First-principles data

crystal & symmetry & case & method & remark & result & experiment \\
\hline
rhombohedral ordered Hg₀.₅Zn₀.₅Se & R3m & +2% biaxial strain parallel to (0001) & DFT (PBEsol) & - & energy relative to the unstrained cell 5.221 meV/atom; mean in-plane stress, positive in tension 1.782 GPa & - \\
VWN2 & P4/mmm & - & DFT (PBEsol) & - & magnetic moment 0.22 μB/atom & - \\
hexagonal PdNi & P-6m2 & +1.5% biaxial strain parallel to (10-10) & MEAM (force field) & - & volume 13.4 Å³/atom & - \\
HfGeSi2O8 & I-4m2 & - & DFT (PBE) & - & volume 10.5 Å³/atom & - \\
rock-salt yttrium monoarsenide & Fm-3m & at 1.5 gigapascals & DFT (PBEsol) & without LO-TO splitting & highest zone-center phonon 198 cm-1 & - \\
tetragonal ordered Zr₀.₇₅Hf₀.₂₅O₂ & P4/mmm & at 4.5 gigapascals & DFT-LDA & doubtful & hole mass (harmonic mean over directions) 0.706 m_e & - \\
orthorhombic ordered Ba₀.₈Ca₀.₂ZrO₃ & Cmmm & +2% uniaxial deformation along [001] & DFT (PBE) & - & calculated band gap 3.13 eV & - \\
tetragonal InAuP₂ & P-4m2 & - & PET-OMat-S (machine-learned potential) & - & bulk modulus 62 GPa & - \\
MgZnO2 & Cmmm & +0.8% biaxial strain in the (001) plane & PET-OMAD-S (machine-learned potential) & - & lowest optical phonon at the zone centre (negative if imaginary) 69.36 cm⁻¹ & - \\
cubic ZrO2 & Fm-3m & - & DFT (PBE) & - & lattice constant a 5.122 Å; density 6.092 g/cm³; mean distance to the nearest neighbour 2.218 Å & a = 5.1 Å (cubic, CaO-stabilized, rounded value), density 6.09 g/cm³ (cubic, approximate) \\
tetragonal MnFePdNi & P4mm & [100]–[001] shear strain: +3.38% & DFT (PBEsol) & - & density of states within about 0.2 eV of the Fermi level 0.731 states/eV per atom; mean Fermi velocity 3.412 10⁵ m/s; spin polarisation near the Fermi level -50.47 %; largest spin moment on one atom 3.452 μB; energy relative to the unstrained cell 4.816 meV/atom; shear stress 3.645 GPa & - \\
wurtzite magnesium telluride & P6₃mc & +2% uniaxial deformation along [1-100] & DFT-LDA & - & volume 33.3 Å³/atom & unstrained MgTe (P63mc): volume 33.00 Å³/atom (diffraction) \\
Zn3Bi2S2Cl8 & C2/m & - & HSE06@PBE & doubtful: the step to a band edge, which was taken from another method's bands, may not hold here & calculated smallest direct gap 3.787 eV & - \\
orthorhombic Au₄In₇Sb & Amm2 & at 2 gigapascals & DFT (PBEsol) & - & longest distance from Sb to its first shell of neighbours 2.829 Å; change in volume -2.502 % & - \\
Li6CoMnN4 & I222 & -1.5% biaxial strain in the (001) plane & DFT (PBEsol) & doubtful & density of states within about 0.4 eV of the Fermi level 0.389 states/eV per atom; energy relative to the unstrained cell 4.564 meV/atom; mean in-plane stress, positive in tension -5.345 GPa & - \\
Rb4ZrSe4 & P-43m & - & DFT (PBEsol) & - & shear modulus (Hill average) 7.50 GPa; Young's modulus (Hill average) 19.43 GPa; elastic constant C11 30.23 GPa; elastic constant C12 8.56 GPa; elastic constant C44 5.84 GPa & - \\
hexagonal MnCo & P-6m2 & - & MACE-MPA-0 (machine-learned potential) & - & lowest optical phonon at the zone centre (negative if imaginary) 151.0 cm⁻¹ & - \\
ε-iron monosilicide & P2₁3 & - & WC & - & shear modulus (Hill average) 135.8 GPa; Young's modulus (Hill average) 338.9 GPa; elastic constant C11 396.0 GPa; elastic constant C12 137.9 GPa; elastic constant C44 140.5 GPa; Poisson's ratio (Hill average) 0.248 & shear modulus 116.5 GPa (ultrasonic interferometry with synchrotron X-rays), Young's modulus 310 GPa, C11 316.7 GPa (single crystal, 300 K), C12 112.9 GPa (single crystal, 292.8 K, ultrasonic pulse-echo), C44 139.2 GPa (single crystal, 6.5 K, ultrasonic pulse-echo) \\
tetragonal B₂S₂Te & I4₁md & at 3 gigapascals & mBJ & - & calculated band gap 2.44 eV & - \\
YLuO3 & P3m1 & +3.6% biaxial strain in the (0001) plane, other dimensions held & PET-OMAD-S (machine-learned potential) & - & energy relative to the unstrained cell 44.21 meV/atom; mean in-plane stress, positive in tension 10.08 GPa & - \\
SnSiSSe3 & - & sheet, on the lattice of SnGeSSe3 & r2SCAN meta-GGA & without LO-TO splitting & highest zone-center phonon 410 cm-1 & - \\
rhombohedral CuFeC₂O₆ & R-3 & -2.25% biaxial strain parallel to (0001) & r2SCAN meta-GGA & - & largest spin moment on one atom 1.409 μB & - \\
orthorhombic AgGa & Cmmm & - & DFT (PBEsol) & - & density 8.809 g/cm³; mean distance to the nearest neighbour 2.701 Å; lattice constant a 2.905 Å; lattice constant b 5.061 Å; lattice constant c 4.555 Å; mean distance from the Ga site to its 10 nearest neighbours 2.828 Å & - \\
MgCdSSe & Pmm2 & - & r2SCAN meta-GGA & - & calculated band gap 2.22 eV & - \\